DFT results

* monoclinic Al2B5N7 (C2), P atom occupying a N lattice site (site 1 of 4), 7.14% P: vdW-DF-cx calculated largest energy gap near the Fermi level 2.786 eV, calculated HOMO-LUMO energy gap ΔEHL 2.786 eV
* tetragonal strontium yttrium fluoride (SrY2F8) (P4/mmm), S atom occupying a F lattice site, 1 in 24: r²SCAN+rVV10 calculated largest energy gap near the Fermi level 3.613 eV, calculated HOMO-LUMO energy gap ΔEHL 1.465 eV
* rhombohedral Sb2Se2Te (R-3m), Ru atom occupying a Sb lattice site, 1 in 14: HSE06 calculated largest energy gap near the Fermi level 0.578 eV, calculated HOMO-LUMO energy gap ΔEHL 0.000 eV
* monoclinic zinc indium fluoride (ZnInF5) (C2/c): HSE06 calculated largest energy gap near the Fermi level 5.556 eV, calculated HOMO-LUMO energy gap ΔEHL 5.556 eV
* orthorhombic barium tantalum oxide (BaTa6O16) (Amm2), S atom occupying an O lattice site (site 4 of 10), 1 in 32: DD-PBE0 calculated largest energy gap near the Fermi level 3.315 eV, calculated HOMO-LUMO energy gap ΔEHL 3.315 eV
* hexagonal lanthanum cadmium aluminum sulfide (La3CdAlS7) (P63): PBE0-1/3 calculated largest energy gap near the Fermi level 4.557 eV, calculated HOMO-LUMO energy gap ΔEHL 4.557 eV
* hexagonal Ba2Mg2OSb2 (P63/mmc), neutral O vacancy, 42-atom cell: HSE06 (remark: doubtful) calculated largest energy gap near the Fermi level 0.722 eV
* MoSeTe, 2D sheet: HSE06 calculated largest energy gap near the Fermi level 1.718 eV, calculated HOMO-LUMO energy gap ΔEHL 1.718 eV
* yttrium indium iodide (YInI6), 2D sheet: HSE06 calculated largest energy gap near the Fermi level 2.766 eV, calculated HOMO-LUMO energy gap ΔEHL 2.766 eV
* wurtz-stannite Cu2MgSe4Si, W atom occupying a Si lattice site, 12.5% W: r²SCAN+D3(BJ) calculated largest energy gap near the Fermi level 0.908 eV, calculated HOMO-LUMO energy gap ΔEHL 0.908 eV
* rhombohedral CuHfNS (R-3m), Cl atom occupying a S lattice site, 1 in 8: AM05 calculated largest energy gap near the Fermi level 0.634 eV, calculated HOMO-LUMO energy gap ΔEHL 0.000 eV
* WMo3S2Se6 (Pm), neutral Se-on-S antisite (next to 2 Mo and 1 W), 24-atom cell: HSE06 calculated largest energy gap near the Fermi level 1.399 eV, calculated HOMO-LUMO energy gap ΔEHL 1.399 eV
* orthorhombic indium aluminum phosphide (InAl5P6) (C222), neutral native In interstitial, 24-atom cell: HSE06 calculated largest energy gap near the Fermi level 0.737 eV, calculated HOMO-LUMO energy gap ΔEHL 0.000 eV
* beta-H3KSi: HSE06 calculated largest energy gap near the Fermi level 3.303 eV, calculated HOMO-LUMO energy gap ΔEHL 3.303 eV
* YInO3 (P63cm), Lu substituting for Y (site 2 of 2), 1 in 6: DD-RSH-CAM calculated largest energy gap near the Fermi level 4.756 eV, calculated HOMO-LUMO energy gap ΔEHL 4.756 eV [experiment: undoped YInO3 (P63cm): band gap = 3.8 eV (powder, diffuse reflectance edge)]
* cubic Br6Cs2Ge (Fm-3m): r²SCANh calculated largest energy gap near the Fermi level 2.932 eV, calculated HOMO-LUMO energy gap ΔEHL 1.856 eV
* monoclinic cesium aluminum antimonide (Cs6AlSb3) (P21/m), Ge atom occupying a Sb lattice site (8-fold site), 1 in 12: PBEsol calculated largest energy gap near the Fermi level 0.411 eV, calculated HOMO-LUMO energy gap ΔEHL 0.411 eV
* triclinic FO15Si2Zr6 (P1), close pair: HSE06 (remark: doubtful: a hybrid seldom loses a moment, so this one has probably kept a false state from its start) calculated largest energy gap near the Fermi level 4.167 eV, calculated HOMO-LUMO energy gap ΔEHL 1.012 eV, total spin moment ms of the cell 0.000 μB, maximum spin magnetic moment on a single atom 0.483 μB
* monoclinic Ge2In2O7, Ag atom occupying a Ge lattice site, 1 in 6: HSE06 calculated largest energy gap near the Fermi level 1.610 eV, calculated HOMO-LUMO energy gap ΔEHL 1.610 eV, total spin moment ms of the cell 1 μB, maximum spin magnetic moment on a single atom 0.586 μB [experiment: undoped Ge2In2O7 (C2/m): band gap = 4.43 eV]
* monoclinic potassium aluminum oxide (K3AlO3) (C2/m), Pb atom occupying an Al lattice site, 1 in 4: HLE17 calculated largest energy gap near the Fermi level 2.415 eV, calculated HOMO-LUMO energy gap ΔEHL 1.045 eV
* 2H-BaNiO3, Si atom occupying an O lattice site, 1 in 18: HSE06 (remark: doubtful) calculated largest energy gap near the Fermi level 1.533 eV
* orthorhombic ordered Sc0.625Al0.375N (Pmmm), C atom occupying a N lattice site (site 5 of 5), 3.12% C: r2SCAN calculated largest energy gap near the Fermi level 0.616 eV, calculated HOMO-LUMO energy gap ΔEHL 0.000 eV
* bridgmanite (MgO3Si), Ta atom occupying a Mg lattice site, 1 in 8: r2SCAN (remark: doubtful: the moment doesn't fit the electron count, so bands are partly filled on this k-mesh) calculated largest energy gap near the Fermi level 5.452 eV, calculated HOMO-LUMO energy gap ΔEHL 0.000 eV [experiment: undoped MgO3Si (enstatite, Pbca): band gap = 8.8 eV (300 K, normal-incidence specular reflectance)]
* orthorhombic ordered ZnS0.25Se0.5Te0.25 (Amm2): HSE06 calculated largest energy gap near the Fermi level 1.625 eV, calculated HOMO-LUMO energy gap ΔEHL 1.625 eV
* tetragonal Ba4C2CuNaO10 (I-42m), neutral Ba vacancy, 36-atom cell: HSE06 calculated largest energy gap near the Fermi level 2.298 eV, calculated HOMO-LUMO energy gap ΔEHL 2.298 eV, total spin moment ms of the cell 2 μB, maximum spin magnetic moment on a single atom 0.514 μB
* rhombohedral gallium aluminum phosphide (GaAl5P6) (R3), Pb atom occupying an Al lattice site (site 2 of 3), 1 in 20: r2SCAN calculated largest energy gap near the Fermi level 1.077 eV, calculated HOMO-LUMO energy gap ΔEHL 0.081 eV
* tetragonal bismuth molybdenum oxide (Bi2MoO6) (P42/mnm), vanadium atom occupying a Mo lattice site, 1 in 4: HSE06 calculated largest energy gap near the Fermi level 1.287 eV, calculated HOMO-LUMO energy gap ΔEHL 0.000 eV [experiment: undoped Bi2MoO6 (Pca21): band gap = 2.7 eV (direct, approximate)]
* Mg4STe3 (Pmm2), neutral Te vacancy (site 1 of 2), 32-atom cell: LDA calculated largest energy gap near the Fermi level 1.622 eV, calculated HOMO-LUMO energy gap ΔEHL 1.622 eV
* ilmenite-type GeO3Zn, Cr atom occupying a Zn lattice site, 1 in 8: r²SCAN+rVV10 (remark: doubtful) calculated largest energy gap near the Fermi level 1.755 eV
* trigonal ordered W0.25Mo0.75S0.25Se1.75 (P3m1), neutral Se vacancy (site 2 of 7), 36-atom cell: GW (G₀W₀@PBEsol) calculated largest energy gap near the Fermi level 1.004 eV, calculated HOMO-LUMO energy gap ΔEHL 1.004 eV
* trigonal zirconium tin platinum selenide (Zr2SnPtSe8) (P3m1), neutral native Se interstitial, 36-atom cell: B3LYP calculated largest energy gap near the Fermi level 0.928 eV, calculated HOMO-LUMO energy gap ΔEHL 0.928 eV
* half-Heusler HfIrSb: HSE06 calculated largest energy gap near the Fermi level 1.659 eV, calculated HOMO-LUMO energy gap ΔEHL 1.659 eV